Computed values

Sn₃N₄ (I-43d) was studied in r2SCAN+D3(BJ)+SOC, where its theoretical smallest direct gap equals 0.616 eV. In the lab, Sn3N4 (Fd-3m) shows a band gap of 1.6 eV (powder, soft X-ray absorption and emission spectroscopy). Within PET-OMat-S (machine-learned potential), rutile (TiO₂) (uniaxial strain ∥ [001]: -0.8%) is found to have an energy relative to the unstrained cell of 0.755 meV/atom and a uniaxial stress, positive in tension of -2.906 GPa. CuAgIn₂ (P-6m2) was studied in PBEsol, where its elastic Debye temperature equals 171.4 K. Within MACE-MPA-0 (machine-learned potential), ReCrS₆ (P4/m) is found to have an elastic constant C11 of 118.8 GPa, an elastic constant C12 of 38.76 GPa, an elastic constant C13 of 49.36 GPa, an elastic constant C33 of 264.3 GPa and an elastic constant C44 of -10.63 GPa. PbSb2O6-type CaSb₂O₆ (P-31m) (biaxial ε∥ = +0.8%, (10-10) plane) was studied in HSEsol, where its theoretical smallest direct gap equals 4.714 eV. BiCuO₂ (P3m1) (at 4 gigapascals) was studied in PBE, where its volume equals 15.9 Å³ per atom. ordered Ga₀.₅Al₀.₅N (Cm) was studied in r²SCAN (remark: doubtful: it includes the strain energy of another functional's geometry), where its formation energy equals -1.13 eV per atom. Within rigid-ion Morse (force field), BaSrCa2Ti4O12 (I4/mmm) is found to have a volume of 11.9 Å³ per atom. Hf₄SiN₃ (P6₃/mmc) was studied in PBEsol, where its density of states within about 0.4 eV of the Fermi level equals 0.339 states/eV per atom. Within optB88-vdW, rutile-type ZnF₂ (uniaxial [100] strain of +1.6%, laterally clamped) is found to have a theoretical smallest direct gap of 3.564 eV. When unstrained ZnF2 (P42/mnm) is measured, the band gap is 7.0 eV. ordered Sn₀.₁₂₅Si₀.₈₇₅ (Pm) (biaxial ε∥ = -0.5%, (001) plane) was studied in WC (remark: doubtful: the gap is so narrow that the bands may be crossed or inverted), where its theoretical band gap equals 0.09 eV. ordered Ta₀.₅Nb₀.₅C (R-3m) was studied in PET-OMat-S (machine-learned potential), where its energy relative to the P-3m1 structure equals -6.48 meV/atom. zinc-blende GaN (F-43m) was studied in HSE06, where its theoretical smallest direct gap equals 2.838 eV. Experiment gives GaN (F-43m) a band gap of 3.23 eV (zincblende, direct, modulated photoreflectance). Within PBEsol, PdPbF₄ (I4/mcm) is found to have a mean electron effective mass of 1.12 electron masses. SnLi₂Sc₂ (P4/mbm) was studied in PBE, where its volume equals 20.2 Å³ per atom. Within PBE0@PBE, a two-dimensional (2D) nanosheet of ZnPbSe₂ (biaxially strained in plane by +3%) is found to have a theoretical band gap of 1.87 eV. Within PBEsol, Cd4SSe3 (Cm) (+1% uniaxial strain along [010]) is found to have a hole mass (harmonic mean over directions) of 0.191 m_e, an energy relative to the unstrained cell of 0.336 meV/atom and a uniaxial stress, positive in tension of 0.443 GPa. rocksalt HfC was studied in PBE (remark: without LO-TO splitting), where its highest zone-center phonon frequency equals 427 cm⁻¹. MgAl2O4 spinel (Fd-3m) was studied in PBEsol, where its formation energy equals -3.10 eV per atom. Experiment gives it a formation enthalpy of -3.404 eV/atom (298 K, NIST-JANAF thermochemical tables). NiCo₄Si₁₀ (C2/m) (uniaxial strain ∥ [001]: -1.6%) was studied in GFN1-xTB (tight binding), where its energy relative to the unstrained cell equals 1.008 meV/atom and its uniaxial stress, positive in tension equals -1.495 GPa. Within PBEsol, In2GaAlAs4 (Pmm2) (+3.6% biaxial strain in the (010) plane, other dimensions held) is found to have a mean distance to the nearest neighbour of 2.582 Å, a shortest distance from Ga to its first shell of neighbours of 2.534 Å and a longest distance from Ga to its first shell of neighbours of 2.560 Å. Within WC, Nb₃V₂CN₄ (Immm) is found to have a density of states within about 0.2 eV of the Fermi level of 0.498 states/eV per atom. Zn₂MgCdSe₄ (P-42m) (under biaxial strain of +2.4% in the (110) plane, other dimensions fixed) was studied in SCAN, where its theoretical band gap equals 1.44 eV. Within PBEsol, AlIn₂ScO₆ (R3) (R3-ordered, unlike-pair fraction 42%) is found to have a lattice constant a of 5.276 Å, a lattice constant c of 14.05 Å, a density of 5.846 g/cm³ and a mean distance to the nearest neighbour of 1.990 Å.